First-principles data

With r2SCAN, we obtain for rhombohedral Ti5C3P2 (R-3m, no. 166) an enthalpy of formation of -1.15 eV atom⁻¹.
Calculations on triclinic Cd2Zn2Y2Mg (P1, no. 1) with HSE03 yield a theoretical VBM–CBM gap of 0.00 eV.
Calculations on trigonal ZrLiCsF6 (P312, no. 149) with PET-MAD-S 1.6 (machine-learned potential) (remark: without LO-TO splitting) yield a top zone-centre optical mode of 570 cm^-1.
Calculations on tetragonal Pb2BeMgP4 (I-4, no. 82) with PBEsol yield an elastic tensor component C33 of 96.42 GPa, an elastic tensor component C44 of 39.84 GPa, a ν_H of 0.289, a speed of sound (longitudinal, polycrystalline) of 4.443 km/s, a transverse elastic wave velocity in the polycrystal of 2.420 km/s and a Debye temperature from elastic wave velocities of 281.9 K.
With r2SCAN, we obtain for monoclinic ordered Ba0.5Sr0.5GeSe2 (P2/m, no. 10) an enthalpy of formation of -1.14 eV atom⁻¹.
Calculations on rhombohedral ZnSn3S4 (R-3m, no. 166) with vdW-DF-cx yield an electronic density of states near the Fermi level (within about 0.2 eV) of 0.075 states/eV per atom.
Calculations on kyanite (Al2SiO5) (P-1, no. 2) (+3% [010] uniaxial strain) with M05 yield a theoretical VBM–CBM gap of 8.96 eV. Experiment gives unstrained Al2SiO5 (kyanite, P-1) a band gap of 9.4 eV (300 K, normal-incidence specular reflectance).
Calculations on tetragonal Sc8TeO3 (I4mm, no. 107) with PBEsol yield a volume per atom of 18.6 Å³/atom.
Calculations on orthorhombic Al5AuMoTa (Pmm2, no. 25) (+1% biaxial strain parallel to (100)) with HSE06 yield a volume per atom of 15.7 Å³/atom.
Calculations on cubic SnCo4U (F-43m, no. 216) (+1.5% [111] uniaxial strain) with r2SCAN yield a theoretical VBM–CBM gap of 0.00 eV.
With HSE06, we obtain for rhombohedral Pd4MgO8 (R-3m, no. 166) an enthalpy of formation of -0.53 eV atom⁻¹.
Calculations on orthorhombic NiVAs (Pnma, no. 62) (ε = +3% along [100], all other strain components zero) with MGGAC yield an electronic density of states near the Fermi level (within about 0.4 eV) of 0.583 states/eV per atom.
With HSE06, we obtain for InCuTiCl6 (P312) (+1.5% biaxial strain in the (0001) plane, other dimensions held) a ⟨d_NN⟩ of 2.474 Å, a distance from copper to the closest atom in its first coordination shell of 2.574 Å and a longest center-to-vertex distance in the Cu coordination polyhedron of 2.574 Å.
With rMS-RPBEl, we obtain for tetragonal GaFeMn2 (P4/mmm, no. 123) an electronic density of states near the Fermi level (within about 0.2 eV) of 0.712 states/eV per atom, a mean Fermi velocity ⟨v_F⟩ of 2.576 10⁵ m/s, an electron spin polarization in an energy window around E_F of 38.30 % and a highest spin magnetic moment among all atomic sites of 2.782 μB.
Calculations on Co3Ni2 (P4/mmm) (+2.25% biaxial strain in the (110) plane) with PBEsol yield a lattice constant a of 2.429 Å, a c-axis lattice parameter of 17.97 Å, a mass density of 9.229 g/cm3, a ⟨d_NN⟩ of 2.429 Å, a distance from cobalt to the closest atom in its first coordination shell of 2.429 Å and a longest center-to-vertex distance in the Co coordination polyhedron of 2.526 Å.
With PBEsol, we obtain for orthorhombic Pt4RhFe (Amm2, no. 38) an enthalpy of formation of -0.06 eV atom⁻¹.
Calculations on orthorhombic HgPb3Se2Te2 (Amm2, no. 38) with PET-OMat-S (machine-learned potential) yield a compression modulus of 29 GPa.
Calculations on monoclinic NiRu4Si5 (C2/m, no. 12) with SevenNet-l3i5 (machine-learned potential) yield a Voigt–Reuss–Hill shear modulus of 67.34 GPa, a Young's modulus (Voigt–Reuss–Hill average) of 187.3 GPa, a ν_H of 0.391, a speed of sound (longitudinal, polycrystalline) of 6.865 km/s, a transverse elastic wave velocity in the polycrystal of 2.907 km/s and a Debye temperature from elastic wave velocities of 420.8 K.
Calculations on wurtz-kesterite copper zinc silicon sulfide (-0.5% [100] uniaxial strain) with HSE06 yield a theoretical VBM–CBM gap of 3.13 eV. Experimentally, unstrained Cu2ZnSiS4 (orthorhombic, wurtzite-derived, Pmn21) has a band gap of 3.25 eV.
Calculations on perovskite bismuth indate (Pna2_1, no. 33) (+0.8% [010] uniaxial strain) with r2SCAN yield a lattice constant a of 5.961 Å, a b of 5.683 Å, a c-axis lattice parameter of 8.397 Å, a mass density of 8.683 g/cm3, a ⟨d_NN⟩ of 2.164 Å and a distance from oxygen to the closest atom in its first coordination shell of 2.141 Å. Experiment gives BiInO3 (Pna21) a = 5.955, b = 5.602, c = 8.386 Å (diffraction, on the paper's own axes).
With LDA, we obtain for dry ice (carbon dioxide) (remark: doubtful: it includes the strain energy of another functional's geometry) an energy relative to the P42/mnm phase of -5.02 meV atom⁻¹.
With MACE-MPA-0 (machine-learned potential), we obtain for Ti2V2C3 (R3m) (at 12 GPa) a volume per atom of 10.2 Å³/atom.
Calculations on trigonal W2HfSe8 (P-3m1, no. 164) with HSEsol yield an electron effective mass of 0.56 m₀.
With PBEsol, we obtain for ZrTiN2 (C2/m) (-4.5% uniaxial strain along [100]) a volume per atom of 10.4 Å³/atom.
With rVV10, we obtain for triclinic C8H12S4 (P-1, no. 2) a theoretical VBM–CBM gap of 1.37 eV.
With vdW-DF-cx, we obtain for orthorhombic NiCr2B2 (Immm, no. 71) (remark: doubtful: it includes the strain energy of another functional's geometry) an enthalpy of formation of -0.43 eV atom⁻¹.
Calculations on monoclinic C12H14N2O2Se4 (P2_1/c, no. 14) with HSE06+D3 yield a theoretical VBM–CBM gap of 1.83 eV.
Calculations on hexagonal In2AuNi3 (P6/mmm, no. 191) (-2.4% biaxial strain parallel to (0001)) with TPSS yield a volume per atom of 16.1 Å³/atom.
With MACE-MPA-0 (machine-learned potential), we obtain for monoclinic ordered CdGeSb1.5P0.5 (C2, no. 5) an enthalpy of formation of 0.00 eV atom⁻¹.
With PBEsol, we obtain for orthorhombic BiCu2LaO2Te2 (Cmm2, no. 35) an enthalpy of formation of -1.24 eV atom⁻¹.
With r2SCAN, we obtain for monoclinic ScYN2 (C2/m, no. 12) a mass density of 5.130 g/cm3, a ⟨d_NN⟩ of 2.302 Å, a lattice constant a of 5.772 Å, a b of 10.02 Å, a c-axis lattice parameter of 5.754 Å and a lattice parameter β (conventional cell) of 109.1 deg.
With HSEsol, we obtain for hexagonal CuPt5 (P-62m, no. 189) ([0001], [1-100] shear strain component = +3.6%) an electronic density of states near the Fermi level (within about 0.2 eV) of 1.162 states/eV per atom, an E_strain of 2.323 meV atom⁻¹ and a shear component of the stress tensor of 1.310 GPa.